How well do first-principles methods describe Nd3Si2O8Cl (Pnma)?

Volume. Calculations give 14.69 Å³/atom with r2SCAN. Experiment gives 14.52 Å³/atom (diffraction).